DFT results

1. AlGaHfMoO8 [Cm, monoclinic], +2.4% biaxial strain in the (010) plane: vdW-DF-C09 volume per atom 12.8 Å^3/atom
2. TiReSe4 [P-6m2, hexagonal]: DFT (LDA) magnetic moment per atom 0.00 μB per atom
3. zinc-blende InP [F-43m, cubic]: DFT (r2SCAN) Poisson's ratio (Voigt–Reuss–Hill average) 0.274, estimated Vickers hardness (empirical correlation) 5.259 GPa, v_L (polycrystal) 4.875 km/s, polycrystalline shear wave velocity 2.720 km/s, Debye temperature Θ_D from the average sound velocity 305.5 K; vs measured: Poisson's ratio = 0.36, Knoop hardness = 535 kgf/mm² (sphalerite, H15 load), longitudinal speed of sound = 4.99 km/s, transverse speed of sound = 3.1 km/s (zincblende, 300 K), Debye temperature = 425 K (quoted as acoustic-phonon Debye temperature, approximate)
4. SnSi3O8 [P2/m], -0.75% uniaxial strain along [001]: PET-OMAD-S (machine-learned potential) volume per atom 8.8 Å^3/atom
5. Be3ZnO4 [Amm2, orthorhombic], +1.5% uniaxial strain along [010]: DFT-PBE lattice parameter a 2.791 Å, b-axis lattice constant 6.896 Å, unit cell dimension c 7.249 Å, calculated density 3.723 g/cm^3, average nearest-neighbor distance 1.670 Å, shortest Zn–X distance (X in the first shell) 1.901 Å
6. 6H-BaTiO3, +1% uniaxial strain along [1-100]: PET-MAD-S 1.6 (machine-learned potential) lowest zone-centre optic mode frequency (negative when imaginary) -139.5 cm-1
7. MgHg3S4 [Amm2, orthorhombic]: DFT-PBE (remark: doubtful: the gap is so narrow that the bands may be inverted) hole effective mass (harmonic mean over directions) 0.107 m₀
8. BAlSb2 [P-4m2, tetragonal], +2.4% uniaxial strain along [110]: DFT-PBEsol (remark: without LO-TO splitting) maximum zone-center phonon frequency (no LO-TO splitting) 513 cm-1
9. RbCuTiN2 [P-4m2, tetragonal]: DFT-PBEsol lattice parameter a 3.568 Å, unit cell dimension c 6.431 Å, calculated density 4.561 g/cm^3, average nearest-neighbor distance 2.189 Å, shortest Ti–X distance (X in the first shell) 2.011 Å, longest center-to-vertex distance in the Ti coordination polyhedron 2.011 Å
10. HfTi3O8 [Pmmm, orthorhombic]: revPBE (remark: doubtful) m_e* 0.97 m₀
11. Ca3TiCAs2 [P-6m2, hexagonal]: PW91 density of electronic states g(E) within roughly 0.2 eV on either side of the Fermi level 0.557 states/eV per atom, spin polarization near the Fermi level 4.93 %, maximum site-projected spin moment 0.570 Bohr magnetons
12. Heusler MnNi2Ge [Fm-3m, cubic]: SevenNet-0 (machine-learned potential) (remark: without LO-TO splitting) maximum zone-center phonon frequency (no LO-TO splitting) 214 cm-1
13. Cd2AsBr [R3m, rhombohedral]: PBE+D3(BJ) volume per atom 30.8 Å^3/atom
14. Mo2SSe3 [P2/m, monoclinic], +3% shear strain between [010] and [001]: HSE06@PBE computed bandgap 1.24 eV
15. fergusonite YNbO4, -1.6% uniaxial strain along [100]: DFT-PBE computed bandgap 3.49 eV; vs measured: YNbO4 (C2/c): optical gap = 4.4 eV (at an unstated temperature, from Tauc plots of transmittance, on a single crystal)
16. YAlO3 [R32, rhombohedral]: GW (G₀W₀@PBE) computed bandgap 5.97 eV
17. Li2AgVO4 [P-6m2, hexagonal]: DFT-PBEsol formation enthalpy -1.57 eV atom⁻¹
18. MoRu2Co [P4/mmm], on the lattice of NbRu2Co: DFT-PBE bulk modulus 241 GPa
19. HfSnS2Te2, freestanding sheet, -1.5% uniaxial strain in its plane, at right angles to a shortest lattice vector: RPBE density of electronic states g(E) within roughly 0.2 eV on either side of the Fermi level 0.253 states/eV per atom
20. Ga3AlP4 [P-4m2, tetragonal]: DFT (LDA) Voigt–Reuss–Hill shear modulus 54.38 GPa, Young's modulus (Voigt–Reuss–Hill average) 135.7 GPa, second-order elastic constant C11 172.5 GPa, second-order elastic constant C12 32.89 GPa, second-order elastic constant C13 64.37 GPa
21. corundum-type In2O3 [R-3c], -1% biaxial strain in the (11-20) plane: PBE+D3(BJ) volume per atom 13.1 Å^3/atom; vs measured: unstrained In2O3 (R-3c): volume = 12.61 Å³/atom (diffraction)
22. BaPb2Zr3O9 [Amm2]: DFT-PBEsol formation enthalpy -2.84 eV atom⁻¹
23. SiO2 [I4_1/amd, tetragonal]: HSE06@PBE computed bandgap 7.84 eV; vs measured: SiO2 (quartz, P3121): band gap = 9.0 eV (approximate)
24. rutile ZnF2, +0.8% uniaxial strain along [100]: DFT-PBEsol m_e* 0.42 m₀
25. Cd3ZnS4 [P-43m], -1% biaxial strain in the (001) plane: DFT-PBEsol volume per atom 23.1 Å^3/atom
26. W7Mo [P-4m2], -2% uniaxial strain along [110]: DFT (r2SCAN) volume per atom 16.1 Å^3/atom
27. delafossite CuRhO2 [R-3m], +3% biaxial strain in the (0001) plane: DFT-PBEsol strain energy per atom 12.78 meV atom⁻¹, average in-plane stress (tensile positive) 6.073 GPa
28. Y2CoZn4Pb4 [Pmm2, orthorhombic], -1% biaxial strain in the (010) plane: DFT (LDA) density of electronic states g(E) within roughly 0.4 eV on either side of the Fermi level 0.500 states/eV per atom
29. CoNiCu [Cm, monoclinic]: MACE-MPA-0 (machine-learned potential) (remark: without LO-TO splitting) maximum zone-center phonon frequency (no LO-TO splitting) 262 cm-1
30. InGaO3 [Cm], +1% uniaxial strain along [001]: DFT-PBEsol m_e* 0.18 m₀
31. CoNiO2 [R-3m, rhombohedral], +1.2% biaxial strain in the (11-20) plane: DFT-PBE computed bandgap 0.00 eV
32. Ru4Ge3Si [R3, rhombohedral], +1% biaxial strain in the (11-20) plane: DFT-PBE strain energy per atom 2.698 meV atom⁻¹, average in-plane stress (tensile positive) 3.346 GPa